## cubic NbTaCs<sub>6</sub>Se<sub>8</sub> in P-43m, #215
PBEsol results
hole mass (harmonic mean over directions): 1.541 m_e
elastic constant C11: 34.19 GPa
elastic constant C12: 2.80 GPa
elastic constant C44: -4.86 GPa
median energy of the optical transitions: 5.363 eV

## triclinic CuV<sub>2</sub>O<sub>6</sub> (copper metavanadate) in P-1, #2, +2% [001] uniaxial strain
r2SCAN results
remark: doubtful
hole mass (harmonic mean over directions): 3.706 m_e

## MnLi2SiTe4 in I-42m
PBEsol results
remark: doubtful
hole mass (harmonic mean over directions): 0.379 m_e

## monoclinic S (sulfur) in P2<sub>1</sub>/c, #14, -3.6% [001] uniaxial strain
r²SCAN+D3(BJ) results
hole mass (harmonic mean over directions): 1.230 m_e
energy relative to the unstrained cell: 1.500 meV/atom
uniaxial stress, positive in tension: -0.480 GPa

## hexagonal InB<sub>2</sub>N<sub>3</sub> in P6<sub>3</sub>/m, #176, external pressure of 1 GPa
optB88-vdW results
hole mass (harmonic mean over directions): 1.627 m_e

## rhombohedral ScKTe<sub>2</sub> in R-3m, #166
r2SCAN results
hole mass (harmonic mean over directions): 0.315 m_e
shear modulus (Hill average): 20.85 GPa
Young's modulus (Hill average): 51.70 GPa
elastic constant C11: 65.09 GPa
elastic constant C12: 17.92 GPa

## monoclinic C<sub>6</sub>H<sub>6</sub>BrN in P2<sub>1</sub>/m, #11, external pressure of 6 GPa
r²SCAN+rVV10 results
remark: doubtful
hole mass (harmonic mean over directions): 2.557 m_e

## Hf2N2O in C2/m, +2% biaxial strain in the (001) plane
PBEsol results
hole mass (harmonic mean over directions): 0.877 m_e
energy relative to the unstrained cell: 11.48 meV/atom
mean in-plane stress, positive in tension: 7.872 GPa

## C2N2Se3 in Pnma, at 2 GPa
HSE06+D3(BJ) results
remark: doubtful
hole mass (harmonic mean over directions): 1.129 m_e

## hexagonal Pb<sub>3</sub>S<sub>2</sub>Te in P6<sub>3</sub>mc, #186
r2SCAN results
hole mass (harmonic mean over directions): 0.480 m_e

## hexagonal Na<sub>3</sub>Ba<sub>3</sub>As<sub>2</sub>Bi in P-62m, #189, external pressure of 1.5 GPa
BEEF-vdW results
hole mass (harmonic mean over directions): 0.265 m_e

## rhombohedral CdCN<sub>2</sub> (cadmium cyanamide) in R-3m, #166, biaxial ε<sub>∥</sub> = -1.6%, (0001) plane
PBEsol results
remark: doubtful
hole mass (harmonic mean over directions): 0.805 m_e

## tetragonal Ag<sub>2</sub>MgGeS<sub>4</sub> in I-42m, #121
AM05 results
hole mass (harmonic mean over directions): 0.405 m_e

## trigonal SnZrPtSe<sub>6</sub> in P312, #149
r²SCAN+rVV10 results
hole mass (harmonic mean over directions): 0.421 m_e

## Ba3Sc2Bi4 in C2/m, +1.5% biaxial strain in the (100) plane
PBEsol results
remark: doubtful: the gap is so narrow that the bands may be inverted
hole mass (harmonic mean over directions): 0.376 m_e

## orthorhombic UH2O4 in Cmce
r²SCAN+D3(BJ) results
hole mass (harmonic mean over directions): 1.756 m_e

## monoclinic ZnAg<sub>2</sub>Hf<sub>2</sub>F<sub>14</sub> in C2/m, #12, external pressure of 5 GPa
PBEsol results
remark: doubtful
hole mass (harmonic mean over directions): 2.122 m_e

## tetragonal ZrGeO<sub>4</sub> (zirconium germanate) in P4/nbm, #125, biaxial ε<sub>∥</sub> = +1%, (001) plane
r2SCAN results
remark: doubtful
hole mass (harmonic mean over directions): 2.204 m_e

## delafossite CuScO<sub>2</sub> in R-3m, #166, biaxial ε<sub>∥</sub> = +4.5%, (0001) plane
r²SCAN-L results
remark: doubtful
hole mass (harmonic mean over directions): 1.074 m_e

## HfO2 in Pca21
r2SCAN results
hole mass (harmonic mean over directions): 1.899 m_e

## triclinic C<sub>10</sub>H<sub>8</sub>Br<sub>2</sub>Cl<sub>2</sub>N<sub>2</sub>Pt in P-1, #2
rVV10 results
remark: doubtful
hole mass (harmonic mean over directions): 2.785 m_e

## CrSBr in C2/m
rVV10 results
hole mass (harmonic mean over directions): 1.965 m_e
largest spin moment on one atom: 2.833 μB
experiment: CrSBr (orthorhombic FeOCl-type, Pmmn): ordered moment = 3.09 μB (for Cr, 1.8 K, neutron powder diffraction)

## Mg3Zn3Se2Te4 in P3m1
LDA results
hole mass (harmonic mean over directions): 0.305 m_e

## triclinic C<sub>4</sub>H<sub>12</sub>I<sub>4</sub>N<sub>2</sub> in P-1, #2
HLE17 results
hole mass (harmonic mean over directions): 1.833 m_e

## SrLaNaSTe2 in Cmcm
r2SCAN results
hole mass (harmonic mean over directions): 0.620 m_e

## tetragonal Ga<sub>2</sub>CS in I-42d, #122, at the lattice parameters of Al<sub>2</sub>CS
MS2 results
hole mass (harmonic mean over directions): 0.343 m_e

## tetragonal NbRb<sub>3</sub>O<sub>4</sub> in I-42m, #121
mBJ results
hole mass (harmonic mean over directions): 5.385 m_e

## AgGaTe2 in I-42d, +0.5% uniaxial strain along [110]
r2SCAN results
hole mass (harmonic mean over directions): 0.166 m_e
energy relative to the unstrained cell: 0.107 meV/atom
uniaxial stress, positive in tension: 0.241 GPa

## Cd2Zn4S5Te in P3, on the lattice of Mg2Zn4S5Te
PBEsol results
hole mass (harmonic mean over directions): 0.361 m_e

## monoclinic C<sub>22</sub>Br<sub>14</sub> in C2/m, #12
r²SCAN+rVV10 results
hole mass (harmonic mean over directions): 2.145 m_e

## monoclinic Cu<sub>2</sub>MgSiSSe<sub>3</sub> in Cm, #8, biaxial ε<sub>∥</sub> = +0.8%, (001) plane
WC results
hole mass (harmonic mean over directions): 0.447 m_e

## monoclinic Bi<sub>2</sub>Ag<sub>2</sub>CuFr<sub>3</sub> in C2/m, #12
r2SCAN results
hole mass (harmonic mean over directions): 0.617 m_e